Computed values

| Crystal | Space group | Case | Functional | Remark | Result | expt. |
|---|---|---|---|---|---|---|
| SnGeAs2 | I-42d | on the lattice of ZnGeAs2 | HISS | - | density of states within about 0.2 eV of the Fermi level 0.669 states/eV per atom | - |
| Ni2AuPb | P4/mmm | - | LDA | - | energy of formation 0.11 eV/atom | - |
| ZnCd2Hg3Te6 | P3m1 | - | PBEsol | - | elastic constant C44 12.99 GPa; Poisson's ratio (Hill average) 0.345; longitudinal speed of sound in a polycrystal 3.002 km/s; transverse speed of sound in a polycrystal 1.459 km/s; elastic Debye temperature 151.8 K | - |
| TaZr2 | P6/mmm | - | r2SCAN | - | energy of formation 0.16 eV/atom | - |
| LaCoCd5 | P4/mmm | on the lattice of LaCoIn5 | PET-OMat-S (machine-learned potential) | without LO-TO splitting | top optical phonon 170 cm-1 | - |
| Br6 Rb2 Zr1 | Fm3̄m | - | rev-vdW-DF2 | - | calculated band gap 2.57 eV | - |
| Mo1 N2 Zn1 | P6₃/mmc | biaxial ε∥ = +0.75%, (101̄0) plane | HSE06 | - | lattice constant c 10.77 Å; density 8.053 g/cm³; mean distance to the nearest neighbour 2.116 Å; shortest distance from Zn to its first shell of neighbours 2.178 Å; longest distance from Zn to its first shell of neighbours 2.195 Å; strain normal to the (10-10) plane -0.443 % | - |
| As1 Hf1 P2 Ta2 | Amm2 | in the Ta₂NbAsP₂ lattice | PBEsol | - | density of states within about 0.2 eV of the Fermi level 0.649 states/eV per atom; Drude plasma energy (mean over directions) 3.192 eV; resistivity times mean free path, ρλ (mean over directions) 16.26 10⁻¹⁶ Ω m² | - |
| Co3Si | Pm-3m | +1.5% biaxial strain in the (111) plane | PBEsol | - | net moment 0.31 μB/atom | - |
| I6 Li1 Tl2 Y1 | Fm3̄m | - | WC | - | lowest optical phonon at the zone centre (negative if imaginary) -43.11 cm⁻¹ | - |
| Ag1 Al3 Ti2 | Cmmm | - | r2SCAN | - | volume 16.0 Å³/atom | - |
| Cd1 Pb4 S1 Se4 | I4̄m2 | in the CdHg₄SSe₄ lattice | r2SCAN | - | mean distance to the nearest neighbour 2.619 Å; mean distance from the Pb site to its 4 nearest neighbours 2.699 Å | - |
| Ba2LaZrO6 | C2/m | at 4 GPa | PBEsol | - | volume 15.9 Å³/atom | - |
| Co2FeAl | Fm-3m | - | r2SCAN+rVV10 | - | density of states within about 0.2 eV of the Fermi level 0.273 states/eV per atom; mean Fermi velocity 6.161 10⁵ m/s; spin polarisation near the Fermi level 37.26 %; largest spin moment on one atom 2.941 μB | CoFe0.5Al0.5 (Pm-3m): ordered moment 2.68 μB (film, 10 nm, for Fe, 300 K, XMCD sum rules) |
| Ba2 In1 Si1 Zn2 | P6̄m2 | - | MACE-MPA-0 (machine-learned potential) | - | shear modulus (Hill average) 16.47 GPa; Young's modulus (Hill average) 42.39 GPa; elastic constant C11 59.27 GPa; elastic constant C12 29.84 GPa; elastic constant C13 19.04 GPa; elastic constant C33 48.50 GPa | - |
| Au1 Ba2 | Fm3̄m | - | LDA | - | density of states within about 0.2 eV of the Fermi level 1.110 states/eV per atom; mean Fermi velocity 4.183 10⁵ m/s | - |